Calculated properties

Formula	Symmetry	Case	Functional	Remark	Result	measured
Au3Cu	Pm-3m	Pd substituting for Cu, 1 in 8	PET-OMat-S (machine-learned potential)	-	substitution energy -0.2 eV	-
In6N5As	P3m1	neutral In vacancy (site 6 of 6), 36-atom cell	LDA	doubtful: the moment doesn't fit the electron count, so bands are partly filled on this k-mesh	net μ_spin per cell 1.376 μ_B; maximum spin magnetic moment on a single atom 0.379 μ_B	-
rhombohedral Ti8C4NO3	R-3m, no. 166	Si substituting for C (Si_C) (site 1 of 2), 25% Si	HSE06	-	electronic density of states near the Fermi level (within about 0.4 eV) 0.309 states/eV per atom	-
triclinic RbCdBiBrCl5	P1, no. 1	-	PBEsol	-	effective mass of electrons 1.01 m_e	-
cubic Mn8N	Fm-3m, no. 225	-	PET-OMat-S (machine-learned potential)	-	heat of formation -0.2 eV per atom	-
trigonal CsCaSbCl6	P312, no. 149	-	HSE06	-	lattice constant a 7.119 Å; c 7.676 Å	-
orthorhombic Nb5Ge	Cmmm, no. 65	neutral Nb vacancy (V_Nb) (site 2 of 3), 24-atom cell, Ge-rich	vdW-DF3-opt1	doubtful: it includes the strain energy of another functional's geometry	formation energy 2.8 eV	-
Hf2GaN	P63/mmc	(10-10) surface, 11.0 Å film	rev-vdW-DF2	-	electronic density of states near the Fermi level (within about 0.2 eV) 0.493 states/eV per atom	-
rhombohedral MgV2O4	R3m, no. 160	-	r²SCAN+rVV10	-	electronic density of states near the Fermi level (within about 0.4 eV) 0.332 states/eV per atom; spin polarization near EF 99.97 %; maximum spin magnetic moment on a single atom 1.631 μ_B	MgV2O4 (tetragonally distorted spinel, I-4m2): ordered moment 0.47 μB (for V, neutron diffraction)
trigonal VTa4NbC6	P-3m1, no. 164	neutral vanadium vacancy (Vac_V), 48-atom cell	r²SCAN+SOC	-	electronic density of states near the Fermi level (within about 0.4 eV) 0.333 states/eV per atom	-
monoclinic Pb4SnSe5	C2/m, no. 12	(100) slab, 12.4 Å film	r2SCAN	-	ionization potential (IP) 4.7 eV	-
VW2GeSi5	Fmm2	-	PET-MAD-S 1.6 (machine-learned potential)	-	compression modulus 186 GPa	-
chalcopyrite ZnGeAs2	-	-	HSE06	-	calculated largest spacing between adjacent energy levels near the Fermi level 1.044 eV; calculated gap between the highest occupied and lowest unoccupied levels 1.044 eV	band gap 1.15 eV (chalcopyrite, 300 K)
Pt3Al	Pm-3m	-	PBEsol+SOC	-	electronic density of states near the Fermi level (within about 0.4 eV) 0.596 states/eV per atom	-
tetragonal Pb4SnSSe4	I4/m, no. 87	(100) slab, 14.3 Å film	r2SCAN	-	ionization potential (IP) 4.5 eV	-
MAX-phase Ti2GaC	-	Cu substituting for Ga (Cu_Ga), 12.5% Cu	r2SCAN	-	lattice constant a 3.060 Å; c 13.38 Å; ⟨dNN⟩ (dopant site, 12-fold coordination) 2.932 Å; lattice volume change on a per-atom basis -0.336 %	-
tetragonal Ru2NiCu	P4/mmm, no. 123	-	r2SCAN	-	electronic density of states near the Fermi level (within about 0.4 eV) 1.176 states/eV per atom	-
α-Zn3BPO7	-	Cd substituting for Zn (Cd_Zn) (site 1 of 3), 1 in 12	GW (G0W0 from r²SCAN)	-	calculated largest spacing between adjacent energy levels near the Fermi level 5.664 eV; calculated gap between the highest occupied and lowest unoccupied levels 5.664 eV	-
monoclinic CuZrI6	C2, no. 5	neutral I vacancy (V_I) (next to 1 Zr), 32-atom cell, from the pure elements	BEEF-vdW	doubtful: it includes the strain energy of another functional's geometry	formation energy 0.5 eV	-
MgZn3Si2O8	C2	neutral Zn vacancy (site 2 of 2), 28-atom cell	r²SCANh	doubtful: the k-mesh, or the interpolation on it, may be too coarse	calculated gap between the highest occupied and lowest unoccupied levels 0.283 eV	-
orthorhombic Mg2Ag2BiSb	Imma, no. 74	-	PBEsol	-	volume per atom 22 Å^3/atom	-
VMn2As	Fm-3m	(110) surface, 16.0 Å film	PBEsol+DMFT	-	largest persistent d-electron local moment in the paramagnet 1.179 μ_B; instantaneous d-shell moment (maximum over sites) 2.300 μ_B; QP mass enhancement 1.831	-
orthorhombic Sr2OTe	Cmcm, no. 63	(110) slab, 8.1 Å film	HSE06	-	average nearest-neighbor distance 2.503 Å; slab thickness d between the centres of the outermost atoms 6.988 Å; minimum nearest-neighbour distance 2.164 Å	-
monoclinic Ba2CuO3	C2/m, no. 12	-	PBEsol	doubtful: it relaxed to a cell whose proportions differ from the given one's by over 8%	volume per atom 17 Å^3/atom	-